Computed values

NaBiTi2O6 [Pmm2] by HSE06 -> volume per atom 12.8 Å³/atom
Ga5 Pd1 [P-62m] by HSE03 -> volume per atom 17.1 Å³/atom; vs experiment: Ga5 Pd1 (I4/mcm): volume = 17.33 Å³/atom (diffraction)
Nb2 Ti1 [I4/mmm] by PET-OMat-S (machine-learned potential) -> volume per atom 17.9 Å³/atom
C1 N1 Zr3 [R-3] by r²SCAN+SOC -> volume per atom 15.0 Å³/atom
Se1 Sn2 [P6_3/mmc] by optB88-vdW -> volume per atom 29.0 Å³/atom
Bi2 Mg1 O6 [P-31m] by vdW-DF-C09 -> volume per atom 13.2 Å³/atom
MgZnTe2 [Pmc21], -2.4% biaxial strain in the (100) plane by PBEsol -> volume per atom 29.9 Å³/atom
antiperovskite Mg3NAs, under 10 GPa by vdW-DF -> volume per atom 14.4 Å³/atom
As4 Ca1 Mg5 [P-3m1] by MS1 -> volume per atom 22.5 Å³/atom
Au1 Hf4 N2 S1 [P-6m2] by PBEsol -> volume per atom 14.7 Å³/atom
In1 Ni2 Zr1 [P6_3/mmc] by HSE06 -> volume per atom 15.9 Å³/atom
Ge4 Ir1 Ni1 [P4/mmm] by r2SCAN -> volume per atom 16.2 Å³/atom
Al2 In4 P3 Sb3 [P3m1], ε_[11-20] = +0.8%, uniaxial by PBEsol -> volume per atom 28.1 Å³/atom
N2 Sr1 Zr1 [P4/nmm] by AM05 -> volume per atom 16.7 Å³/atom
Au3 Y4 Zn1 [P4/mmm] by HSE06 -> volume per atom 23.1 Å³/atom
Co1 Si1 Ta4 [I422] by GAM -> volume per atom 15.6 Å³/atom
Pt2 Rh1 Zn1 [Cmmm], -3% equibiaxial strain in (001) by OFR2 -> volume per atom 13.8 Å³/atom
Al1 Ge2 O6 Ta1 [Pmm2] by HISS -> volume per atom 11.6 Å³/atom
LiAuF4 (lithium tetrafluoroaurate) [C2/m] by r2SCAN -> volume per atom 13.0 Å³/atom; vs experiment: LiAuF4 (C2/c): volume = 12.22 Å³/atom (diffraction)
La1 O2 [Immm] by WC -> volume per atom 16.3 Å³/atom
F4 Rb1 Y1 [P4/mmm] by PBEsol -> volume per atom 15.9 Å³/atom
Al2 Ru1 [P4/mmm] by SevenNet-l3i5 (machine-learned potential) -> volume per atom 17.0 Å³/atom
HfTaCSb [P-6m2] by r²SCAN-L -> volume per atom 16.6 Å³/atom
Hf3PtS3Se5 [P3m1], -1% biaxial strain in the (0001) plane by r²SCAN+rVV10 -> volume per atom 22.9 Å³/atom
Al1 As4 Ga1 Mg1 Sn1 [I-4] by PBEsol -> volume per atom 25.0 Å³/atom
Cu1 O6 Y3 [P2/m] by AM05 -> volume per atom 12.6 Å³/atom
ordered CdSe0.5S0.5 [P-4m2], (3+3) SL by PBEsol -> volume per atom 26.4 Å³/atom
Au2 Y3 [Cmmm] by SOGGA -> volume per atom 25.4 Å³/atom; vs experiment: Au2 Y3 (P4/mbm): volume = 25.38 Å³/atom (293 K, diffraction)
Ag1 F1 Pb1 Te1 [P4/nmm], under 3 GPa by SevenNet-l3i5 (machine-learned potential) -> volume per atom 22.1 Å³/atom
Au1 Bi1 O1 Te1 [Cmme] by MACE-MPA-0 (machine-learned potential) -> volume per atom 22.2 Å³/atom
Ge1 Ni1 Pd1 [P4/nmm], ε_[001] = -0.5%, uniaxial by rMS-RPBEl -> volume per atom 13.4 Å³/atom
Ga2 N1 P1 [R3m], ε_[1-100] = -2%, uniaxial by r2SCAN -> volume per atom 15.5 Å³/atom